According to HSE06 hybrid DFT, Ba2Ag4Sn3Ge (P-4m2) has an electronic DOS in a window of about ±0.4 eV centered on the Fermi energy of 0.413 states/eV per atom.
At the HSE06 hybrid DFT level, a neutral Sn vacancy (site 3 of 3) in Sn3Ge4 (P-1) (28-atom cell) shows an electronic DOS in a window of about ±0.4 eV centered on the Fermi energy of 0.191 states/eV per atom.
At the MACE-MPA-0 (machine-learned potential) level, Ta4W5 (#139) shows a bulk modulus K of 312 GPa.
At the MS1 level, the neutral Pt vacancy (V_Pt) (next to 6 Ag and 6 Pt) in Ag5Pt7 (#12) (Ag-rich case, periodic cell with 36 atoms) (remark: doubtful: it includes the strain energy of another functional's geometry) shows a ΔEf of 1.86 eV.
At the DFT (PBEsol) level, the neutral Mn vacancy (V_Mn) (site 2 of 2) in AlGaCo2Fe2Mn2 (#115) (32-atom host supercell) (remark: doubtful) shows an electronic DOS in a window of about ±0.4 eV centered on the Fermi energy of 0.992 states/eV per atom, a spin polarisation of the electronic states near the Fermi level of 35.35 %, a net μ_spin per cell of 25.59 μ_B and a maximum spin magnetic moment on a single atom of 2.484 μ_B.
According to DFT (PBEsol), a Pt-for-Pd substitution (Pt_Pd) in ZnPdSrGe2 (#119) (site fraction 1/5) has an electronic DOS in a window of about ±0.4 eV centered on the Fermi energy of 0.336 states/eV per atom.
According to r²SCAN+SOC, the (001) surface of Pd4Te (P-421c) (8.6 Å film) (remark: doubtful: it includes the strain energy of another functional's geometry) has a γ_surf of 1.14 J/m2.
At the r²SCAN+SOC level, the neutral Ga vacancy (V_Ga) in GaTi4C2 (#63) (42-atom supercell, elemental reference states) (remark: doubtful: it includes the strain energy of another functional's geometry) shows a ΔEf of 2.68 eV.
At the PBEsol+DMFT level, the (010) facet of MoTa5 (#65) (6.9-Å-thick slab) shows a maximum dynamically screened moment of a d shell in the paramagnetic state of 0.116 μ_B, a largest instantaneous d-shell moment m_inst of 1.713 μ_B and a mass enhancement m*/m of 1.017.
According to r²SCAN+rVV10, neutral antisite Cd on the Cr sublattice (Cd_Cr) in CrCdF6 (#148) (32-atom supercell, elemental reference states) has a ΔEf of 7.09 eV.
At the r²SCAN+rVV10 level, Sn substituting for Cr in K2NaCrF6 (Fm-3m) (1 in 4) shows a net μ_spin per cell of 10 μ_B and a maximum spin magnetic moment on a single atom of 2.541 μ_B.
According to r2SCAN meta-GGA, a Cr-for-vanadium substitution (Cr_V) in VNb2TaN4 (#187) (site fraction 1/4) has an electronic DOS in a window of about ±0.4 eV centered on the Fermi energy of 0.155 states/eV per atom.
At the HSE06 hybrid DFT level, SrCF (C2/m) shows a calculated largest energy gap near the Fermi level of 5.016 eV and a calculated highest occupied to lowest unoccupied eigenvalue gap of 5.016 eV.
According to mBEEF, a neutral Pb vacancy (site 2 of 3) in Pb3SnSeTe3 (Pmm2) (32-atom cell) has a calculated largest energy gap near the Fermi level of 0.541 eV and a calculated highest occupied to lowest unoccupied eigenvalue gap of 0.000 eV.
At the r²SCAN+rVV10 level, the neutral P vacancy (V_P) (site 2 of 3) in Ga8P6AsSb (#38) (32-atom supercell, elemental reference states) shows a ΔEf of 4.04 eV.
According to HSE06 hybrid DFT, neutral antisite Mo on the Te sublattice (Mo_Te) in Mo2Se3Te (#160) (24-atom host supercell) has a calculated largest energy gap near the Fermi level of 0.478 eV, a calculated highest occupied to lowest unoccupied eigenvalue gap of 0.478 eV, a net μ_spin per cell of 2 μ_B and a maximum spin magnetic moment on a single atom of 2.063 μ_B. Measurements on Mo2Se3Te (alloy, P63/mmc) find an optical gap of 1.42 eV (1 layer, photoluminescence peak).